{"formula": "Cu1 Rb1 Te3 Zr1", "sg": "Cmcm", "xc": "HSE", "theoretical band gap [eV]": 0.19}
{"formula": "S3 Sb1 Sc1", "sg": "P21/m", "xc": "r²SCAN", "ρ [g/cm3]": 3.62, "energy above the convex hull of competing phases [meV per atom]": 46, "cohesive energy [eV/atom]": 4.27}
{"formula": "Co1 Fe3 Ni6", "sg": "P21/m", "xc": "r²SCAN", "theoretical band gap [eV]": 0.00}
{"formula": "Hf1 Nb1 Sn1", "sg": "I4/mmm", "xc": "r²SCAN", "atomic volume [A^3/atom]": 20.9}
{"formula": "ordered Mg3Ga0.125Al1.875N4", "sg": "P1", "xc": "r2SCANh", "theoretical band gap with SOC [eV]": 4.11, "ρ [g/cm3]": 3.23, "energy above the convex hull of competing phases [meV per atom]": 97}
{"formula": "Al1 N3 Ti2 V2", "sg": "P63/mmc", "case": "(0001) slab", "xc": "the study of adsorption in HSE06+D4 (starting from r2SCAN's structures)", "E_ads(Cl) from HSE06+D4 [eV]": -3.02}
{"formula": "Ti3TaN4", "sg": "Pm-3m", "xc": "r²SCAN", "G [GPa]": 195, "Young's modulus (Y) [GPa]": 484}
{"formula": "Au1 S2 Sc4", "sg": "Cmcm", "xc": "r²SCAN", "atomic volume [A^3/atom]": 19.7}
{"formula": "SrRhTeO6", "sg": "P312", "xc": "r2SCAN, with HSE06's ε∞", "static dielectric constant ε0": 9.9}
{"formula": "Au1 Be1 Ta1", "sg": "Cmcm", "xc": "r²SCAN", "net spin moment [μB/atom]": 0.00}
{"formula": "F7 O1 P1 Sn1", "sg": "Pbca", "case": "(110) slab", "xc": "r2SCAN+rVV10", "specific surface energy [J/m²]": 0.17}
{"formula": "Cu2CdGeSe4", "sg": "Pmn21", "xc": "r²SCAN", "net spin moment [μB/atom]": 0.00}
{"formula": "Ga2 Mg1 N4 Sn1", "sg": "Pmn21", "case": "(210) slab", "xc": "r2SCAN+rVV10", "specific surface energy [J/m²]": 1.92}
{"formula": "Zn2SnO4 (dizinc stannate)", "sg": "I-42d", "xc": "r2SCAN+rVV10", "atomic volume [A^3/atom]": 12.1}
{"formula": "As1 Sb1 Se3", "sg": "Pnma", "case": "(100) slab, slab: large", "xc": "the study of adsorption in HSE06+D4 (starting from r2SCAN+rVV10's structures)", "HSE06-D4 adsorption energy of CO [eV]": -0.13}
{"formula": "hatchite (TlAgPbAs2S5)", "xc": "r²SCAN", "formation energy from the elements [eV/atom]": -0.35}
{"formula": "In2 S3 Te1 Zn1", "sg": "P2/m", "xc": "HSE", "theoretical band gap [eV]": 1.65}
{"formula": "V7Pt", "sg": "Im-3m", "xc": "r²SCAN", "atomic volume [A^3/atom]": 13.3}
{"formula": "Au16 N1 Pd40 Ta8", "sg": "P4mm", "case": "no spin", "xc": "r²SCAN", "ρ [g/cm3]": 14.44, "cohesive energy [eV/atom]": 4.70, "electronic DOS g(EF) [per eV per atom]": 0.452}
{"formula": "N3 Ti1 Zr2", "sg": "Immm", "xc": "r2SCAN+rVV10", "atomic volume [A^3/atom]": 11.2}
{"formula": "scheelite-type BaMoO4", "sg": "I41/a", "case": "neutral Mo vacancy", "xc": "r²SCAN", "vacancy-induced change in total magnetic moment [μB]": 0.00}
{"formula": "C3 Th4", "sg": "R-3m", "xc": "r2SCAN+D4", "remark": "the magnetic order is undecided", "maximum magnetic moment on an individual atom [μB]": 0.09, "magnetic polarization J [T]": 0.04, "abs((N_↑ − N_↓)/(N_↑ + N_↓)) at EF [%]": 28}
{"formula": "Ge1 Mg1 S4 Zn1", "sg": "I-4", "xc": "r²SCAN", "atomic volume [A^3/atom]": 21.8}
{"formula": "wolframite-type magnesium tungsten oxide", "xc": "DD-r2SCANH with spin-orbit coupling", "DD-r2SCANH minimum direct gap minus fundamental gap [eV]": 0.09}
{"formula": "ordered Sr2Sn0.125Si0.875O4", "sg": "P1", "xc": "r2SCAN0", "theoretical band gap [eV]": 6.76}
{"formula": "chalcopyrite zinc tin diarsenide", "case": "(110) slab", "xc": "the study of adsorption in HSE06+D4 (starting from r2SCAN+rVV10's structures)", "HSE06-D4 adsorption energy of NH3 [eV]": -1.23}
{"formula": "Ga16 Rh7 Ti6", "sg": "Fm-3m", "case": "(100) slab", "xc": "r²SCAN", "workfunction [eV]": 4.39}
{"formula": "N12 Ru1 Zr23", "sg": "Pmm2", "xc": "r²SCAN", "formation energy from the elements [eV/atom]": -1.32}
{"formula": "Mg5O4(OH)2", "sg": "P-3m1", "xc": "a hybrid's calculation of manganese's light (HSE06 ΔSCF on r2SCAN+U's structure, scaled to measurement)", "Mn²⁺ photoluminescence (PL) energy [eV]": 1.674}
{"formula": "Al1 Na1 Po2", "sg": "I4/mcm", "xc": "G0W0 with spin-orbit coupling", "theoretical band gap [eV]": 1.40}
{"formula": "Nb3 Ta4 W1", "sg": "P4/mmm", "xc": "r²SCAN", "atomic volume [A^3/atom]": 17.7}
{"formula": "double perovskite Ba2YBiO6", "sg": "Fm-3m", "xc": "HSE06 with spin-orbit coupling where it matters, over all directions", "CBM effective mass [m₀]": 0.48}